DFT results

PBE predicts that monoclinic HfO2 (+3% (001) biaxial strain) has a volume per atom of 12.1 A^3/atom. When unstrained HfO2 (P21/c) is measured, the volume is 11.53 Å³/atom (diffraction).
PBEsol gives omega-Nb (P6/mmm) an average band velocity magnitude at E_F of 4.653 10⁵ m/s.
LDA predicts that 3C-SiC (F-43m) (-1% biaxial strain in the (111) plane) has an average high-frequency dielectric constant of 6.927, a long-wavelength index of refraction (isotropic average) of 2.632 and a refractive index difference n_e − n_o of 0.017. Experimentally, unstrained SiC (3C, F-43m) has an electronic permittivity of 6.52 (index squared extrapolated to zero photon energy, refractive index extrapolation). Experimentally, unstrained SiC (α (4H or 6H)) has a size of the birefringence of 0.043 (single crystal, at 589 nm). Experimentally, unstrained SiC (β, F-43m) has a refractive index of 2.576 (polycrystal, at 1152 nm, CVD).
PBEsol gives BaGa5 (P6/mmm) a volume per atom of 22.0 A^3/atom.
PBE predicts that GeO12SiSn2Zn4 (R3) has a calculated minimum direct band gap of 1.487 eV.
PET-OMAD-S (machine-learned potential) predicts that As2GaIn2P (P3m1) has a lowest zone-centre optic mode frequency (negative when imaginary) of 37.72 cm^-1.
rev-vdW-DF2 predicts that NbReS4 (P-6m2) (at p = 2 GPa) has a volume per atom of 17.6 A^3/atom.
PET-OMAD-S (machine-learned potential) predicts that MgO4Zn3 (I-42m) (-1.2% (001) biaxial strain) has a volume per atom of 11.7 A^3/atom.